DFT results

Q: What does r2SCANh give for rutile stannic oxide in P42/mnm, No. 136?
A: The theoretical smallest direct gap is 2.79 eV and the crystallographic density D_x is 6.98 g/cm³.
As measured, it has a band gap of 3.8 eV (rutile, powder, UV-vis-NIR diffuse reflectance) and a density of 6950 kg/m³ (tetragonal, 293 K).

Task: estimate the HSE06 result for YAgO2 in P21/c, No. 14.
Answer: theoretical smallest direct gap 1.85 eV

Task: estimate the r2SCAN result for ordered Mg0.5Cd0.5I2 in I-4, No. 82.
Answer: theoretical smallest direct gap 3.41 eV

Task: estimate the r2SCAN result for Cu2WO4 in R-3, No. 148.
Answer: theoretical smallest direct gap 1.53 eV and theoretical band gap with SOC 1.45 eV
Measurements on Cu2WO4 (P1) find a band gap of 1.97 eV (powder, diffuse reflectance).

Task: estimate the HSE06 result for La6TeO12 in R-3.
Answer: theoretical smallest direct gap 4.72 eV

Q: What does HSE06 give for K2SrBeI4Br2 in Cmc21, No. 36?
A: The theoretical smallest direct gap is 4.79 eV and the theoretical band gap with SOC is 4.54 eV.

Task: estimate the HSE06 result for Ru2ZnAs2 in P-4c2, No. 116.
Answer: theoretical smallest direct gap 0.93 eV, crystallographic density D_x 9.18 g/cm³ and formation energy with respect to competing phases 70 meV/atom

Q: What does HSE06 give for Li3MgV4Co5Ge5 in Imm2?
A: The theoretical smallest direct gap is 1.16 eV.